With r²SCAN, we obtain for zinc-blende beryllium monosulfide an atomic volume of 14.5 Å³ per atom.

Calculations on Tl2In2BrCl5 (P1) with PET-OMAD-S (machine-learned potential) yield an atomic volume of 31.6 Å³ per atom.

Calculations on Sr2AgO4 (I4/mmm) with r2SCAN+rVV10 yield an atomic volume of 14.3 Å³ per atom.

With r²SCAN, we obtain for NbTiO<sub>4</sub> (I-4m2) (-1% [001] uniaxial strain) an atomic volume of 12.3 Å³ per atom.

With rVV10, we obtain for TiSn<sub>2</sub>Se<sub>6</sub> (C2/m) an atomic volume of 25.7 Å³ per atom.

Calculations on ZnNiSc<sub>2</sub> (Fm-3m) with r2SCAN+rVV10 yield an atomic volume of 16.8 Å³ per atom.

Experiment gives LiCdBO3 (P-1) a volume of 10.99 Å³/atom (diffraction). Calculations on LiCdBO<sub>3</sub> (lithium cadmium borate) (P-1) with r²SCAN yield an atomic volume of 11.0 Å³ per atom.

With GGA-PBEsol, we obtain for Pt2SnSiS2 (P21) an atomic volume of 17.5 Å³ per atom.

Calculations on AuPdBa<sub>2</sub>P<sub>2</sub> (P-6m2) with MACE-MPA-0 (machine-learned potential) yield an atomic volume of 25.3 Å³ per atom.

Calculations on LiKB<sub>2</sub>O<sub>4</sub> (I-4) with r2SCAN+D3(BJ)-ATM yield an atomic volume of 9.0 Å³ per atom.

Calculations on In<sub>2</sub>Y<sub>2</sub>S (R-3m) with HISS yield an atomic volume of 26.4 Å³ per atom.

With r²SCAN, we obtain for PdBaGe<sub>3</sub> (Fmm2) an atomic volume of 21.8 Å³ per atom.

With HSE, we obtain for Ga<sub>2</sub>InAlS<sub>4</sub>Se<sub>2</sub> (P1) an atomic volume of 24.4 Å³ per atom.

With LAK, we obtain for Al<sub>6</sub>AuCa (P4/mmm) an atomic volume of 19.8 Å³ per atom.

With GGA-PBEsol, we obtain for AlHg<sub>2</sub>AgO<sub>4</sub> (I-42m) an atomic volume of 14.8 Å³ per atom.

With PET-OMat-S (machine-learned potential), we obtain for LaPd4Zn2 (I4/mmm) an atomic volume of 17.6 Å³ per atom.

With PBEsol+D3(BJ), we obtain for MgGeAs2 (I-42d) (at 1.5 GPa) an atomic volume of 23.9 Å³ per atom.

Calculations on Pb<sub>2</sub>AcNaS<sub>4</sub> (I4/mmm) with MACE-MPA-0 (machine-learned potential) yield an atomic volume of 27.0 Å³ per atom.

With HSE, we obtain for Zn<sub>2</sub>RhBa (R-3m) an atomic volume of 23.9 Å³ per atom.

Calculations on FeAlSr<sub>6</sub>O<sub>2</sub> (Fm-3m) (-0.5% [111] uniaxial strain) with BEEF-vdW (remark: doubtful) yield an atomic volume of 27.9 Å³ per atom.

Calculations on MgZr<sub>2</sub>ScN (P4/mmm) (+2.4% equibiaxial strain in (001)) with PET-OMat-S (machine-learned potential) yield an atomic volume of 19.0 Å³ per atom.

With r²SCAN, we obtain for Zn<sub>2</sub>Co<sub>3</sub>V (P4/mmm) an atomic volume of 11.4 Å³ per atom.

With r²SCAN, we obtain for Al<sub>2</sub>ScYO<sub>6</sub> (R-3) an atomic volume of 11.7 Å³ per atom.

Calculations on AlNi<sub>2</sub>Mg (P4/mmm) with MACE-MPA-0 (machine-learned potential) yield an atomic volume of 13.0 Å³ per atom.

Calculations on CrHf<sub>5</sub> (P4/mmm) with r2SCAN+rVV10 yield an atomic volume of 20.5 Å³ per atom.

With AM05, we obtain for KSe<sub>8</sub> (I4/mmm) an atomic volume of 35.6 Å³ per atom.

Calculations on Rh<sub>5</sub>W<sub>3</sub> (Amm2) (under 1.5 GPa pressure) with HSE yield an atomic volume of 14.1 Å³ per atom.

With r2SCAN+D3(BJ)-ATM, we obtain for Rb2H2Te (C2/c) (-0.8% biaxial strain in the (100) plane) an atomic volume of 30.6 Å³ per atom.

With TM, we obtain for Ti3Ga5 (Pmmm) an atomic volume of 15.1 Å³ per atom.

As measured, unstrained GaN (P63mc) has a volume of 11.52 Å³/atom (diffraction). With r²SCAN, we obtain for zinc-blende gallium mononitride (+1.5% [111] uniaxial strain) an atomic volume of 11.6 Å³ per atom.

Calculations on SnHf<sub>2</sub>SiO<sub>8</sub> (I-4m2) with GGA-PBEsol yield an atomic volume of 11.8 Å³ per atom.

With r2SCAN+rVV10, we obtain for Fe<sub>6</sub>BGe<sub>2</sub> (P-62m) an atomic volume of 11.3 Å³ per atom.